Simulation summary

crystal & symmetry & system & functional & remark & result & experiment \\
\hline
Heusler MgNi2Sn(110) surface & - & slab thickness = 8.7 Å & DFT (PBE) & - & mean nearest-neighbor separation 2.603 angstrom; slab thickness d between the centres of the outermost atoms 6.933 angstrom; closest atom–atom distance 2.531 angstrom & - \\
VSi2 & - & (0001) film, about 11 Å thick, with Nb for the outermost V & DFT (PBE) & doubtful & near-Fermi-level density of states (DOS, window half-width ≈ 0.2 eV) 0.714 states/eV per atom & - \\
monoclinic ordered Zr0.5Ti0.5O2(100) surface & C2/m & slab thickness = 15.2 Å & rigid-ion Morse (force field) & - & γ_surf 1.63 J/m2 & - \\
tetragonal Ga2AlAs2Sb(100) surface & I-4m2 & slab thickness = 6.3 Å & DFT (PBE) & - & mean nearest-neighbor separation 2.525 angstrom; slab thickness d between the centres of the outermost atoms 4.907 angstrom; closest atom–atom distance 2.477 angstrom & - \\
hexagonal La2O3 & P-3m1 & neutral O vacancy (4-fold site), 30-atom cell & HSE06@PBE & - & calculated largest energy gap near the Fermi level 4.119 eV; calculated occupied-unoccupied gap 1.158 eV & undoped La2O3 (P-3m1): band gap 5.5 eV (optical edge) \\
triclinic ZrHfTi2O8 & P-1 & - & optB88-vdW & - & formation energy per atom -3.61 eV per atom & - \\
tetragonal InGa2PSb2 & I-4m2 & - & DFT (PBEsol) & - & volume 27.4 Å³ per atom & - \\
hexagonal ordered In0.5Ga0.5Se & P6_3mc & - & PET-OMat-S+D3(BJ) (machine-learned potential) & - & minimum optical phonon frequency ω_min at the Γ point (imaginary modes negative) 18.19 1/cm & - \\
orthorhombic Na3Sb (sodium antimonide) & Cmcm & neutral native Sb interstitial (Sb(i)), biaxial ε∥ = -1.2% on (11-20), 32 atoms/cell & DFT (PBEsol) & - & maximum host-atom displacement 2.677 angstrom & - \\
In2AlAs2Sb & Imm2 & (100) surface, 8.7 Å film & DFT (PBE) & - & E_vac − E_CBM 3.95 eV & - \\
tetragonal Sr3Hg2(100) surface & P4/mbm & slab thickness = 13.7 Å & revPBE & doubtful: it includes the strain energy of another functional's geometry & γ_surf 0.43 J/m2 & - \\
orthorhombic MgZn2O3 & Immm & - & rigid-ion Morse (force field) & - & volume 9.2 Å³ per atom & - \\
Ga4SbAs3 & P3m1 & neutral Sb vacancy, 32-atom cell & r²SCANh & doubtful: the moment doesn't fit the electron count, so bands are partly filled on this k-mesh & M_tot per cell 0.505 μ_B; highest spin moment of any atom 0.056 μ_B & - \\
PbCdSeS & I-4m2 & - & DFT (LDA) & - & D_calc 7.664 g/cm^3; mean nearest-neighbor separation 2.795 angstrom; cell parameter a 5.725 angstrom; unit-cell parameter c 11.39 angstrom; mean separation ⟨d⟩ between sulfur and its 6 closest neighbors 2.833 angstrom; mean separation ⟨d⟩ between selenium and its 6 closest neighbors 2.883 angstrom & - \\
HfMoO5 & Pmc21 & - & DFT (PBEsol) & - & D_calc 4.828 g/cm^3; mean nearest-neighbor separation 1.833 angstrom; cell parameter a 3.486 angstrom; lattice parameter b 11.76 angstrom; unit-cell parameter c 5.949 angstrom; mean separation ⟨d⟩ between molybdenum and its 4 closest neighbors 1.797 angstrom & - \\
InGaAlP3 & Imm2 & - & DFT (PBE) & - & cell parameter a 3.990 angstrom; lattice parameter b 3.996 angstrom; unit-cell parameter c 17.00 angstrom; D_calc 3.730 g/cm^3; mean nearest-neighbor separation 2.422 angstrom; closest atom–atom distance 2.391 angstrom & - \\